DFT results

InGaPBi (Pmm2) by TPSS → electronic DOS in a window of about ±0.2 eV centered on the Fermi energy 0.102 states/eV per atom
Mo₃NbTa (Cm), +2% strain applied along the [010] axis by rev-vdW-DF2 → electronic DOS in a window of about ±0.2 eV centered on the Fermi energy 0.553 states/eV per atom, total energy per atom referenced to zero strain 6.651 meV per atom, uniaxial stress (+ tensile, − compressive) 6.287 GPa
MoZrN₂ (P6̄m2) by GGA-PBEsol → electronic DOS in a window of about ±0.2 eV centered on the Fermi energy 0.407 states/eV per atom, average Fermi velocity 4.615 10⁵ m/s
Li2FeCoO4 (I-4m2) by r2SCAN meta-GGA → electronic DOS in a window of about ±0.2 eV centered on the Fermi energy 0.236 states/eV per atom, spin polarization around the Fermi energy 63.52 %, maximum local spin moment 3.459 Bohr magnetons
Sn₄Cu₃Pt (P2/m) by DFT-LDA → electronic DOS in a window of about ±0.2 eV centered on the Fermi energy 0.322 states/eV per atom
In₂SbBr (P6̄m2), P = 3 GPa by PBE+D3(BJ) → electronic DOS in a window of about ±0.2 eV centered on the Fermi energy 0.387 states/eV per atom
Ru2Cu (I4/mcm) by DFT-LDA → electronic DOS in a window of about ±0.2 eV centered on the Fermi energy 1.142 states/eV per atom
ScCu2 (P6/mmm), at 3 GPa by revTPSS → electronic DOS in a window of about ±0.2 eV centered on the Fermi energy 0.718 states/eV per atom, average Fermi velocity 4.544 10⁵ m/s
rock salt ZrN by GGA-PBE → electronic DOS in a window of about ±0.2 eV centered on the Fermi energy 0.330 states/eV per atom, average Fermi velocity 10.23 10⁵ m/s
NbTaN (Cm) by GGA-PBEsol → electronic DOS in a window of about ±0.2 eV centered on the Fermi energy 0.372 states/eV per atom
FeS (F-43m) by LDA (VWN) → electronic DOS in a window of about ±0.2 eV centered on the Fermi energy 1.051 states/eV per atom, average Fermi velocity 3.600 10⁵ m/s, maximum local spin moment 0.000 Bohr magnetons; vs observed: FeS (hexagonal): ordered moment 4 μB (for Fe, neutron diffraction)
Co₂Zr (Fd3̄m) by GGA-PBEsol → electronic DOS in a window of about ±0.2 eV centered on the Fermi energy 1.243 states/eV per atom
PdCo₃Ge₄ (Pm) by GGA-PBEsol → electronic DOS in a window of about ±0.2 eV centered on the Fermi energy 0.444 states/eV per atom
Al₄N₃As (P3m1) by DFT-LDA → electronic DOS in a window of about ±0.2 eV centered on the Fermi energy 0.135 states/eV per atom
ZrHf₂Se₅Te (Cm), biaxially strained by -3% in the (100) plane by optB88-vdW (remark: doubtful) → electronic DOS in a window of about ±0.2 eV centered on the Fermi energy 0.116 states/eV per atom
SnPbO₂Te (I4mm) by GGA-PBEsol → electronic DOS in a window of about ±0.2 eV centered on the Fermi energy 0.297 states/eV per atom
rutile-type CuF₂ (P4₂/mnm), biaxially strained by +1.2% in the (001) plane by GGA-PBEsol → electronic DOS in a window of about ±0.2 eV centered on the Fermi energy 0.386 states/eV per atom, spin polarization around the Fermi energy -98.35 %, maximum local spin moment 0.731 Bohr magnetons, total energy per atom referenced to zero strain 0.509 meV per atom, mean biaxial stress (tension positive) 0.680 GPa; vs observed: unstrained CuF2 (monoclinic distorted rutile, P21/c): ordered moment 0.75 μB (for Cu, neutron powder diffraction)
AlCu (Fd3̄m) by DFT-LDA → electronic DOS in a window of about ±0.2 eV centered on the Fermi energy 0.396 states/eV per atom, average Fermi velocity 8.304 10⁵ m/s
IrNiGeSi (P21/m) by GGA-PBEsol → electronic DOS in a window of about ±0.2 eV centered on the Fermi energy 0.291 states/eV per atom
ordered Sn₀.₁₂₅Si₀.₃₇₅Ge₀.₅ (R3m), biaxially strained by -2.4% in the (101̄0) plane by GFN1-xTB (tight binding) → electronic DOS in a window of about ±0.2 eV centered on the Fermi energy 0.067 states/eV per atom, total energy per atom referenced to zero strain 11.44 meV per atom, mean biaxial stress (tension positive) -3.114 GPa
TiC (P6₃mc) by GGA-PBE → electronic DOS in a window of about ±0.2 eV centered on the Fermi energy 0.125 states/eV per atom
BiBa₄Sb (I4mm), biaxially strained by -1% in the (001) plane by TPSS (remark: doubtful) → electronic DOS in a window of about ±0.2 eV centered on the Fermi energy 0.639 states/eV per atom
Ir₅Ru (C2/m), -3.6% strain applied along the [001] axis by r2SCAN meta-GGA → electronic DOS in a window of about ±0.2 eV centered on the Fermi energy 0.794 states/eV per atom, total energy per atom referenced to zero strain 38.67 meV per atom, uniaxial stress (+ tensile, − compressive) -25.23 GPa
Rh (Fm3̄m) by r2SCAN meta-GGA → electronic DOS in a window of about ±0.2 eV centered on the Fermi energy 1.278 states/eV per atom, average Fermi velocity 6.244 10⁵ m/s
TiTaN₂ (Imm2), under biaxial strain of +3% in the (010) plane, other dimensions fixed by GGA-PBEsol → electronic DOS in a window of about ±0.2 eV centered on the Fermi energy 0.732 states/eV per atom, average Fermi velocity 2.292 10⁵ m/s, total energy per atom referenced to zero strain 41.33 meV per atom, mean biaxial stress (tension positive) 20.26 GPa
MoNbHf₂Si₄ (Pmmm) by PW91 → electronic DOS in a window of about ±0.2 eV centered on the Fermi energy 0.634 states/eV per atom
Al₂Co (Cmmm) by GGA-PBE → electronic DOS in a window of about ±0.2 eV centered on the Fermi energy 0.421 states/eV per atom, G_Hill 63.90 GPa, VRH Young's modulus 167.7 GPa, Poisson's ratio from the Hill-averaged bulk and shear moduli 0.312, vL (polycrystal) 6.933 km s⁻¹, aggregate shear-wave velocity VS 3.626 km s⁻¹
PtPdTe4 (P2/m) by GGA-PBE → electronic DOS in a window of about ±0.2 eV centered on the Fermi energy 0.457 states/eV per atom
PbZrS₂Se₂, ultrathin sheet by GGA-PBEsol → electronic DOS in a window of about ±0.2 eV centered on the Fermi energy 0.229 states/eV per atom
Co₅NbTa₂Ti₂ (P4/mmm), under biaxial strain of +3% in the (110) plane, other dimensions fixed by WC → electronic DOS in a window of about ±0.2 eV centered on the Fermi energy 1.203 states/eV per atom
ordered Zr₀.₂₅Ti₀.₇₅Si₀.₅Ge₀.₅ (Pm), biaxially strained by -1.5% in the (001) plane by revPBE → electronic DOS in a window of about ±0.2 eV centered on the Fermi energy 0.391 states/eV per atom
Cu2SeP (R-3m) by GGA-PBEsol → electronic DOS in a window of about ±0.2 eV centered on the Fermi energy 0.525 states/eV per atom, average Fermi velocity 7.267 10⁵ m/s